Computed values

We ran PBE+D3(BJ) on WMo3Se8 in P-6m2 (+1% uniaxial strain along [1-100]) and found that its energy relative to the unstrained cell is 1.081 meV/atom and its uniaxial stress, positive in tension is 1.740 GPa.

When NiAs-type PdSb is calculated with DFT (PBE), the volume is 21.1 Å³ per atom. Measurements on it find a volume of 20.10 Å³/atom (diffraction).

We ran WC on Ti2ZnMgO6 in #146 (+1% biaxial strain in the (0001) plane) (remark: doubtful) and found that its hole mass (harmonic mean over directions) is 2.124 m_e.

When LaTaO4 in I-4m2 is calculated with r2SCAN meta-GGA, the calculated smallest direct gap is 3.409 eV.

When AuS2 in #69 is calculated with rev-vdW-DF2, the density of states within about 0.2 eV of the Fermi level is 1.022 states/eV per atom and the mean Fermi velocity is 2.970 10⁵ m/s.

We ran DFT (PBEsol) on Ge4S5Se2Te in Cm (on the lattice of Sn4S5Se2Te) and found that its density of states within about 0.4 eV of the Fermi level is 0.352 states/eV per atom.

We ran DFT (PBEsol) on Ta2ZrMgO8 in #3 and found that its transverse speed of sound in a polycrystal is 3.095 km/s and its elastic Debye temperature is 456.0 K.

When B2 CuTi is calculated with DFT (PBE), the net moment is 0.43 μB per atom.

We ran mBJ on cubic K3Sb and found that its calculated band gap is 2.08 eV. Experiment gives K3Sb (Fm-3m) a band gap of 1.4 eV (cubic, p-type photocathode).

We ran DFT (PBE) on cubic RuSrO3 (at 3 GPa) (remark: not the ground state) and found that its lattice constant a is 3.947 Å, its density is 6.390 g/cm³, its mean distance to the nearest neighbour is 2.137 Å, its shortest distance from Sr to its first shell of neighbours is 2.791 Å, its longest distance from Sr to its first shell of neighbours is 2.791 Å and its change in volume is -1.848 %. When RuSrO3 (orthorhombic perovskite, Pnma) at ambient pressure is measured, the density is 6518 kg/m³.

We ran HSE03 on Al3Ga3As5P in #156 and found that its calculated band gap is 1.36 eV.

We ran r2SCAN meta-GGA on ordered MgSe0.4Te0.6 in #12 and found that its calculated band gap is 1.41 eV.

When FeCl2 in #166 (+1.5% biaxial strain in the (0001) plane) is calculated with rev-vdW-DF2, the lattice constant a is 3.523 Å, the lattice constant c is 17.37 Å, the density is 3.383 g/cm³, the mean distance to the nearest neighbour is 2.461 Å, the shortest distance from Fe to its first shell of neighbours is 2.461 Å and the longest distance from Fe to its first shell of neighbours is 2.461 Å. As measured, unstrained FeCl2 (CdCl2 type, R-3m) has a = 3.593, c = 17.6 Å (298 K) and a density of 3.16 g/cm³ (artificial material).

We ran r2SCAN meta-GGA on TiWCN in Pmm2 (remark: doubtful: it includes the strain energy of another functional's geometry) and found that its energy of formation is -0.62 eV per atom.

We ran GLLB-SC on an ultrathin sheet of ordered PtSe0.25S1.75 (+1% biaxial strain in its plane) and found that its mean electron mass is 0.68 electron masses.

When GaInO3 in #194 (-0.8% biaxial strain in the (0001) plane) is calculated with DFT-LDA, the hole mass (harmonic mean over directions) is 1.598 m_e, the energy relative to the unstrained cell is 1.507 meV/atom and the mean in-plane stress, positive in tension is -2.754 GPa.